| Compound | Symmetry | System | Functional | Volume [Å³ per atom] | experimental value |
|---|---|---|---|---|---|
| Sn<sub>3</sub>S<sub>2</sub>Se<sub>4</sub> | No. 164 | - | rVV10 | 25.8 | - |
| Ta<sub>2</sub>W<sub>2</sub>Mo | No. 107 | - | PET-OMAD-S (machine-learned potential) | 16.3 | - |
| ordered Cs<sub>2</sub>AuSb<sub>0.5</sub>P<sub>0.5</sub> | No. 38 | - | rMS-RPBEl | 42.5 | - |
| Ga<sub>2</sub>In<sub>5</sub>P<sub>7</sub> | No. 44 | - | PBEsol | 23.8 | - |
| ScInS<sub>2</sub> | No. 160 | - | r2SCAN | 22.6 | - |
| SnCl<sub>2</sub> | No. 11 | - | PBEsol | 28.3 | SnCl2 (Pnma): volume 26.49 Å³/atom (diffraction) |
| Li<sub>2</sub>MgHfSe<sub>4</sub> | No. 10 | - | HSE06 | 20.2 | - |
| LiZrAsO5 | C2/c | - | r2SCAN+rVV10 | 13.3 | - |
| InAl<sub>2</sub>P<sub>3</sub> | No. 156 | external pressure of 1 GPa | WC | 21.7 | - |
| ScAsO3 | R3m | - | HSE06 | 14.6 | - |
| AgInSn | No. 131 | - | HISS | 24.7 | - |
| K2Lu4TaNbO12 | Cm | - | PBEsol | 13.3 | - |
| TiClI<sub>3</sub> | No. 186 | external pressure of 6 GPa | MACE-MPA-0+D3(BJ) (machine-learned potential) | 31.0 | - |
| Mg2PbSnS4 | P2/m | - | MACE-MPA-0 (machine-learned potential) | 22.0 | - |
| ordered HfZrCo<sub>2</sub>Zn<sub>0.5</sub>Cd<sub>0.5</sub> | No. 5 | - | HISS+SOC | 16.0 | - |
| Cu<sub>2</sub>TlBSe<sub>4</sub> | No. 82 | - | PBEsol | 20.6 | - |
| ordered Sc<sub>0.25</sub>In<sub>0.25</sub>Al<sub>0.5</sub>N | No. 82 | - | PET-OMAD-S (machine-learned potential) | 12.5 | - |
| C | No. 227 | under uniaxial strain of -0.5% in the [110] direction | AM05 | 5.6 | unstrained C (Fd-3m): volume 5.67 Å³/atom (313 K, diffraction) |
| B<sub>7</sub>P<sub>2</sub>Bi<sub>3</sub>Sb<sub>2</sub> | No. 160 | - | PBEsol | 17.0 | - |
| ordered Ge<sub>0.75</sub>Sn<sub>0.25</sub>Te | No. 121 | - | PBEsol | 28.9 | - |
| HfTiO4 | I41md | - | r2SCAN+D3(BJ)-ATM | 11.4 | - |
| Ga<sub>3</sub>In<sub>2</sub>Bi<sub>3</sub>Sb<sub>2</sub> | No. 5 | - | PBEsol | 32.7 | - |
| Ba2HfZrO6 | P4/mmm | -2.4% biaxial strain in the (001) plane | r2SCAN | 14.2 | - |
| Ti2Pt2Ni2InAl | P-4m2 | - | PBEsol | 14.5 | - |